Computed values

[PBE] Cd4Hg2SSe5 (space group P3m1): B0 = 45 GPa
[r2SCAN] β-iron phosphate (remark: not the ground state): maximum local spin moment = 4.106 μB, energy per atom referenced to the P3121 structure = 20.21 meV/atom [measured: FePO4 (Pnma): ordered moment = 4.15 μB (for Fe, at 2 K, by neutron diffraction, on a powder)]
[WC] Nb3Mo2CN4 (space group Amm2): formation energy per atom = -1.13 eV atom⁻¹
[PBE] Pt2Cd3Sn (space group R3m): crystal density = 10.45 g/cm³, average nearest-neighbor distance = 2.764 angstrom, a-axis length = 4.566 angstrom, c = 22.35 angstrom, ⟨d⟩ from the Cd site to its 4 NNs = 2.814 angstrom